Computed values

* MoSeTe, sheet, -1.2% in-plane uniaxial strain perpendicular to the shortest lattice vector: GGA-PBE valence band maximum below the vacuum level 5.00 eV
* tetragonal V₈CN (space group P4/mmm), at p = 6 GPa: GGA-PBE near-Fermi-level density of states (DOS, window half-width ≈ 0.2 eV) 1.259 states/eV per atom
* rhombohedral Li₂Br₃ (space group R-3c), at p = 6 GPa: GGA-PBEsol atomic volume 19.0 Å^3/atom
* orthorhombic Ti₂MoVSi₄ (space group Pmm2), +1.5% isotropic strain within the (010) plane: PET-OMAD-S (machine-learned potential) E_strained − E_unstrained 3.892 meV/atom, average in-plane stress (tensile positive) 2.672 GPa
* AgBr (space group Fm-3m), on the lattice of AgCl: GW (G0W0 from PBE) theoretical minimum direct energy gap 4.134 eV; vs measured: unstrained AgBr (phase not stated): smallest direct gap = 4.44 eV (4.2 K, exciton peak plus binding energy, optical absorption)
* triclinic Li₂BiSbF₁₂ (space group P-1): PET-MAD-S 1.6 (machine-learned potential) minimum optical phonon frequency ω_min at the Γ point (imaginary modes negative) 67.16 cm⁻¹
* FeCoC2O6 (space group R-3), -2.4% biaxial strain in the (0001) plane, other dimensions held: LDA (remark: doubtful) near-Fermi-level density of states (DOS, window half-width ≈ 0.2 eV) 0.943 states/eV per atom, spin polarisation near the Fermi level -22.02 %, E_strained − E_unstrained 17.59 meV/atom
* TiSeTe, sheet, constrained to the HfSeTe lattice: GGA-PBE near-Fermi-level density of states (DOS, window half-width ≈ 0.2 eV) 0.254 states/eV per atom
* orthorhombic BaSrZr₂O₆ (space group Amm2), under +3% shear between [010] and [001]: GGA-PBE effective mass of electrons 0.60 m_0
* monoclinic Ga₃Al₃NP₅ (space group Cm), [010] axis strained uniaxially by +2%: GGA-PBE atomic volume 19.3 Å^3/atom
* orthorhombic HfZrMo₂O₈ (space group C222): GGA-PBE cell length a 5.586 Å, cell length b 10.56 Å, unit cell dimension c 5.588 Å, mass density 5.939 g cm⁻³, average nearest-neighbour interatomic distance 2.037 Å
* monoclinic TiSnS₄ (space group P2/m): PBE+D3(BJ) near-Fermi-level density of states (DOS, window half-width ≈ 0.4 eV) 0.205 states/eV per atom
* monoclinic PbSi₂Ge₃ (space group Cm): GGA-PBE atomic volume 25.3 Å^3/atom
* rutile TiO₂, [001] axis strained uniaxially by +1%: rSCAN E_strained − E_unstrained 1.211 meV/atom, uniaxial stress (tension positive) 3.936 GPa
* orthorhombic K₂TiWO₆ (space group Amm2): SevenNet-0 (machine-learned potential) (remark: without LO-TO splitting) highest-frequency Γ mode without LO–TO splitting 791 cm⁻¹
* monoclinic Zr₂Ti₂Hf₃Si₅ (space group C2), at p = 3 GPa: r²SCAN atomic volume 17.2 Å^3/atom
* ilmenite-type MnSnO₃, -1.5% isotropic strain within the (0001) plane: LDA largest on-site spin moment 4.690 μB
* K3S2O (space group P3), +1.6% biaxial strain in the (0001) plane: GGA-PBE effective mass of electrons 0.47 m_0
* orthorhombic YScAl₂N₄ (space group Pmm2), -3% isotropic strain within the (001) plane: LAK (remark: doubtful) effective mass of electrons 0.37 m_0
* trigonal In₂NAs (space group P3m1): SCAN (remark: doubtful) avg. Fermi velocity v_F 3.879 10⁵ m/s
* HfS2, sheet: GGA-PBEsol average nearest-neighbour interatomic distance 2.527 Å, z_max − z_min of the atomic positions 2.890 Å, cell length a 3.590 Å, average Hf-site bond length (6 nearest neighbors) 2.527 Å
* tetragonal CdF₂ (space group P4₂/mnm), +2.4% isotropic strain within the (001) plane: GGA-PBE theoretical minimum direct energy gap 2.912 eV; vs measured: unstrained CdF2 (Fm-3m): smallest direct gap = 8.7 eV
* tetragonal Ca₂TiNbO₆ (space group P4/mmm): GGA-PBEsol near-Fermi-level density of states (DOS, window half-width ≈ 0.2 eV) 0.195 states/eV per atom
* Cs4V2S5 (space group Cm), -0.8% biaxial strain in the (010) plane: GGA-PBEsol net magnetization 0.36 μB per atom